DFT results

- LiLuRuH<sub>6</sub> [F-43m]: PET-OMAD-S (machine-learned potential) volume 8.3 Å³/atom
- Ca2PtGaO6 [R-3], at 16 GPa: DFT (r2SCAN) volume 10.4 Å³/atom
- RbAuO<sub>2</sub> [C2/m]: PBEsol+D3(BJ) volume 17.2 Å³/atom; vs measured: RbAuO2 (Cmcm): volume = 20.89 Å³/atom (diffraction)
- Li<sub>3</sub>NbO<sub>4</sub> (trilithium niobate) [I4/mmm], biaxial ε<sub>∥</sub> = +0.75%, (110) plane: TM volume 8.9 Å³/atom; vs measured: unstrained Li3NbO4 (C2/m): volume = 9.39 Å³/atom (20 K, diffraction)
- triclinic CdBeGeS3O [P1], (010) biaxial strain, ε = +2%: MACE-MPA-0 (machine-learned potential) volume 19.5 Å³/atom
- HgZn2S3 [R3m]: MACE-MPA-0 (machine-learned potential) volume 22.4 Å³/atom
- Cd2Hg2ZnSe5 [Cm], +0.75% biaxial strain in the (001) plane: DFT-PBEsol volume 27.3 Å³/atom
- Cd2BeSSe2 [P3m1]: hybrid DFT (HSE06) volume 23.7 Å³/atom